Calculated properties

CoRh [P6₃/mmc]
functional: PET-OMat-S (machine-learned potential)
lowest optical phonon at the zone centre (negative if imaginary): 95.84 cm⁻¹

Ba₂Cu₃O₈Y [P4/mmm], Eu atom occupying a Ba lattice site, 1 in 4
functional: HSE03
net spin moment of the cell: 3.373 μB
largest spin moment on one atom: 5.959 μB

GeHfO₈TiZr [I4̄], neutral antisite Zr on the Ge sublattice, 60-atom cell, from the pure elements
functional: SevenNet-0 (machine-learned potential)
defect formation energy: -4.06 eV

InGaZnO4 [R3m], neutral Ga-on-In antisite, 28-atom cell, from the pure elements
functional: DFT-PBE
remark: doubtful: it includes the strain energy of another functional's geometry
defect formation energy: -0.65 eV

SnGePI [Pmn21]
functional: rev-vdW-DF2
lowest optical phonon at the zone centre (negative if imaginary): 35.81 cm⁻¹

α-BH₄K [F4̄3m], (110)-oriented surface, 9.5 Å film
functional: HSE06+D3(BJ)
calculated smallest direct gap: 6.430 eV

GaAlNAs [P3m1], neutral Li interstitial, 32-atom cell
functional: DFT-PBEsol
density of states within about 0.4 eV of the Fermi level: 0.118 states/eV per atom

ilmenite-type MgO₃Ti, (0001)-oriented surface, 4.6 Å film
functional: HSEsol
electron affinity: 0.97 eV

alpha-cristobalite GeO₂, (100)-oriented surface, 9.9 Å film
functional: DFT-PBE
electron affinity: 5.21 eV

luzonite-type Al₀.₂₅Ga₀.₇₅As
functional: GFN1-xTB (tight binding)
volume: 23.4 Å³ per atom

AlO₃Y [R3̄c], (112̄0)-oriented surface, 7.9 Å film
functional: DFT (LDA)
remark: doubtful: it includes the strain energy of another functional's geometry
surface energy: 1.82 J/m²

CsKS [F4̄3m], (110)-oriented surface, 8.2 Å film
functional: DFT-PBEsol
surface energy: 0.22 J/m²

CSi₅ [C2/m], As atom occupying a C lattice site, 1 in 6
functional: DFT-PBE
density of states within about 0.4 eV of the Fermi level: 0.101 states/eV per atom

ordered Sn₀.₂₅Ge₀.₅Si₀.₂₅O₂ [Pmmm]
functional: rigid-ion Morse (force field)
volume: 9.8 Å³ per atom

ZrTi2N3 [I4/mmm], (110) surface, 8.7 Å film
functional: DFT-PBEsol
work function: 2.53 eV

CrFeNi4S8 [F-43m]
functional: DFT-PBE
volume: 15.2 Å³ per atom

CoPdSi₂ [P2₁], (100)-oriented surface, 9.3 Å film
functional: DFT-r2SCAN
work function: 4.65 eV

LiCH₃S₃ [Pna2₁], neutral H vacancy defect (site 3 of 3), 64-atom cell
functional: HSE03
calculated widest gap near the Fermi level: 1.817 eV
calculated gap between filled and empty levels: 1.389 eV
net spin moment of the cell: 1 μB
largest spin moment on one atom: 0.292 μB

wurtzite GaN [P6₃mc], (101̄0)-oriented surface, 11.0 Å film
functional: revPBE+D3(BJ)
remark: doubtful: it includes the strain energy of another functional's geometry
surface energy: 2.19 J/m²

CaMnO₆SrTi [Pmmm]
functional: WC
largest spin moment on one atom: 2.539 μB

FeMnNiPd [Pmm2], (110)-oriented surface, 6.4 Å film
functional: DFT-PBEsol
surface energy: 1.96 J/m²

MgZnO2 [Pmn21], (100) surface, 9.9 Å film
functional: MACE-MPA-0 (machine-learned potential)
surface energy: 1.12 J/m²

SiTi [Cmmm], (100)-oriented surface, 3.6 Å film
functional: RPBE
density of states within about 0.2 eV of the Fermi level: 1.120 states/eV per atom

AlAsIn₂Sb₂ [P3m1], (112̄0)-oriented surface, 9.0 Å film
functional: HSE03
electron affinity: 3.86 eV

PdNiSi2 [Pmn21], (100) surface, 11.9 Å film
functional: DFT-PBEsol
density of states within about 0.2 eV of the Fermi level: 0.377 states/eV per atom

O₂Si [Pna2₁]
functional: PET-OMat-S (machine-learned potential)
volume: 15.5 Å³ per atom
experiment: O2Si (P3221): volume = 12.58 Å³/atom (298 K, diffraction)

MoW2Te6, sheet
functional: DFT (LDA)
ionization potential: 5.03 eV

BiSbSnTe₄, As atom occupying a Te lattice site (next to 3 Bi and 3 Sn) in a sheet, 1 in 16
functional: DFT-PBE
remark: doubtful: the moment doesn't fit the electron count, so bands are partly filled on this k-mesh
net spin moment of the cell: 0.804 μB
largest spin moment on one atom: 0.077 μB

O₄TaTi [P2₁/c]
functional: SevenNet-l3i5 (machine-learned potential)
bulk modulus: 190 GPa

TaWN2 [Pmm2], neutral W vacancy, 32-atom cell, from the pure elements
functional: optB86b-vdW
remark: doubtful: it includes the strain energy of another functional's geometry
defect formation energy: -1.74 eV

CO₂Ti₂ [I4̄m2], free-standing 2D crystal, 2 layers
functional: PBE+D3(BJ)
mean distance to the nearest neighbour: 1.879 Å
height between the outermost atoms: 10.13 Å
mean spacing of the layers: 5.963 Å

Se₂Ta [P6₃/mmc], free-standing 2D crystal, 1 layer
functional: DFT (LDA)
work function: 5.47 eV
experiment: Se2Ta (P63/mmc): work function = 5.5 eV (film, 4 layers, in-situ ultraviolet photoemission)